r2SCAN+rVV10 run on Sr5Bi3 [P63/mcm, no. 193] (remark: metallic, and in good metals electrons carry most of the heat) finished: Debye mean of the sound speeds = 2.11 km/s, highest sound speed in any direction = 3.64 km/s, lowest sound speed in any direction = 1.72 km/s, acoustic impedance of a polycrystal = 18.7 MRayl, least lattice thermal conductivity at 300 K by Cahill's model = 0.34 W/(m K)
r²SCAN run on Zr3Ge [P42/n, no. 86] (remark: metallic, and in good metals electrons carry most of the heat) finished: Debye mean of the sound speeds = 3.22 km/s, highest sound speed in any direction = 5.51 km/s, lowest sound speed in any direction = 2.71 km/s, acoustic impedance of a polycrystal = 36.1 MRayl, least lattice thermal conductivity at 300 K by Cahill's model = 0.74 W/(m K)
r²SCAN run on Lu2ZrO5 [Cmcm] finished: Debye mean of the sound speeds = 3.13 km/s, highest sound speed in any direction = 6.16 km/s, lowest sound speed in any direction = 1.72 km/s, acoustic impedance of a polycrystal = 41.3 MRayl, least lattice thermal conductivity at 300 K by Cahill's model = 0.92 W/(m K)
r2SCAN+U run on Ba3VO5 [I4/mcm, no. 140] finished: Debye mean of the sound speeds = 2.74 km/s, highest sound speed in any direction = 5.04 km/s, lowest sound speed in any direction = 1.91 km/s, acoustic impedance of a polycrystal = 26.7 MRayl, least lattice thermal conductivity at 300 K by Cahill's model = 0.73 W/(m K)
r²SCAN run on inverse spinel magnesium gallium oxide [Imma, no. 74] finished: Debye mean of the sound speeds = 4.81 km/s, highest sound speed in any direction = 8.40 km/s, lowest sound speed in any direction = 3.60 km/s, acoustic impedance of a polycrystal = 42.1 MRayl, least lattice thermal conductivity at 300 K by Cahill's model = 1.47 W/(m K)
r2SCAN+rVV10 run on Sc5Sb2Se [Pnma] (remark: metallic, and in good metals electrons carry most of the heat) finished: Debye mean of the sound speeds = 3.25 km/s, highest sound speed in any direction = 5.60 km/s, lowest sound speed in any direction = 2.37 km/s, acoustic impedance of a polycrystal = 27.6 MRayl, least lattice thermal conductivity at 300 K by Cahill's model = 0.73 W/(m K)
r2SCAN+rVV10 run on elpasolite cesium lithium lanthanum chloride finished: Debye mean of the sound speeds = 2.11 km/s, highest sound speed in any direction = 3.44 km/s, lowest sound speed in any direction = 1.89 km/s, acoustic impedance of a polycrystal = 11.9 MRayl, least lattice thermal conductivity at 300 K by Cahill's model = 0.40 W/(m K)
r²SCAN run on La8YSc7O24 [P-1, no. 2] finished: Debye mean of the sound speeds = 4.18 km/s, highest sound speed in any direction = 7.01 km/s, lowest sound speed in any direction = 3.55 km/s, acoustic impedance of a polycrystal = 39.8 MRayl, least lattice thermal conductivity at 300 K by Cahill's model = 1.16 W/(m K)
r2SCAN+rVV10 run on chalcopyrite copper indium ditelluride finished: Debye mean of the sound speeds = 2.10 km/s, highest sound speed in any direction = 3.91 km/s, lowest sound speed in any direction = 1.48 km/s, acoustic impedance of a polycrystal = 22.1 MRayl, least lattice thermal conductivity at 300 K by Cahill's model = 0.42 W/(m K); vs experiment: mean speed of sound = 2.072 km/s (polycrystal, 295 K, Debye average of ultrasonic pulse-echo speeds)
r²SCAN run on Cu8MnAl7O16 [C2/m, no. 12] finished: Debye mean of the sound speeds = 4.24 km/s, highest sound speed in any direction = 10.52 km/s, lowest sound speed in any direction = 2.73 km/s, acoustic impedance of a polycrystal = 38.9 MRayl, least lattice thermal conductivity at 300 K by Cahill's model = 1.40 W/(m K)
r²SCAN run on Pb7BeTi8O24 [Pm, no. 6] finished: Debye mean of the sound speeds = 2.59 km/s, highest sound speed in any direction = 6.01 km/s, lowest sound speed in any direction = 1.46 km/s, acoustic impedance of a polycrystal = 29.9 MRayl, least lattice thermal conductivity at 300 K by Cahill's model = 0.85 W/(m K)
r2SCAN+rVV10 run on KScO2 [R-3m, no. 166] finished: Debye mean of the sound speeds = 4.93 km/s, highest sound speed in any direction = 8.28 km/s, lowest sound speed in any direction = 3.75 km/s, acoustic impedance of a polycrystal = 27.3 MRayl, least lattice thermal conductivity at 300 K by Cahill's model = 1.28 W/(m K)
r2SCAN+U run on K2FeF5 [C2/m, no. 12] finished: Debye mean of the sound speeds = 2.95 km/s, highest sound speed in any direction = 5.10 km/s, lowest sound speed in any direction = 2.51 km/s, acoustic impedance of a polycrystal = 15.0 MRayl, least lattice thermal conductivity at 300 K by Cahill's model = 0.84 W/(m K)
r2SCAN+rVV10 run on CrAl15Sb12As4 [R3m, no. 160] finished: Debye mean of the sound speeds = 2.80 km/s, highest sound speed in any direction = 5.30 km/s, lowest sound speed in any direction = 1.94 km/s, acoustic impedance of a polycrystal = 20.1 MRayl, least lattice thermal conductivity at 300 K by Cahill's model = 0.57 W/(m K)
r²SCAN run on TiNi2B4 [Immm] (remark: metallic, and in good metals electrons carry most of the heat) finished: Debye mean of the sound speeds = 5.86 km/s, highest sound speed in any direction = 10.05 km/s, lowest sound speed in any direction = 4.96 km/s, acoustic impedance of a polycrystal = 54.5 MRayl, least lattice thermal conductivity at 300 K by Cahill's model = 1.75 W/(m K)
r²SCAN run on La16RuPd31B32C16 [I-42m, no. 121] (remark: metallic, and in good metals electrons carry most of the heat) finished: Debye mean of the sound speeds = 3.05 km/s, highest sound speed in any direction = 5.71 km/s, lowest sound speed in any direction = 2.50 km/s, acoustic impedance of a polycrystal = 44.1 MRayl, least lattice thermal conductivity at 300 K by Cahill's model = 0.95 W/(m K)
r²SCAN run on CaSc16Al47 [I4/mmm, no. 139] (remark: metallic, and in good metals electrons carry most of the heat) finished: Debye mean of the sound speeds = 5.44 km/s, highest sound speed in any direction = 7.98 km/s, lowest sound speed in any direction = 4.75 km/s, acoustic impedance of a polycrystal = 23.9 MRayl, least lattice thermal conductivity at 300 K by Cahill's model = 1.18 W/(m K)
r²SCAN run on Zn3WN4 [Pmn21] finished: Debye mean of the sound speeds = 3.35 km/s, highest sound speed in any direction = 6.09 km/s, lowest sound speed in any direction = 2.83 km/s, acoustic impedance of a polycrystal = 43.1 MRayl, least lattice thermal conductivity at 300 K by Cahill's model = 1.07 W/(m K)
r2SCAN+rVV10 run on RbAuBi2 [P2/m, no. 10] (remark: metallic, and in good metals electrons carry most of the heat) finished: Debye mean of the sound speeds = 1.00 km/s, highest sound speed in any direction = 2.82 km/s, lowest sound speed in any direction = 0.51 km/s, acoustic impedance of a polycrystal = 16.6 MRayl, least lattice thermal conductivity at 300 K by Cahill's model = 0.21 W/(m K)
r2SCAN+rVV10 run on PtGeTe [P213, no. 198] finished: Debye mean of the sound speeds = 2.96 km/s, highest sound speed in any direction = 4.93 km/s, lowest sound speed in any direction = 2.45 km/s, acoustic impedance of a polycrystal = 49.3 MRayl, least lattice thermal conductivity at 300 K by Cahill's model = 0.69 W/(m K)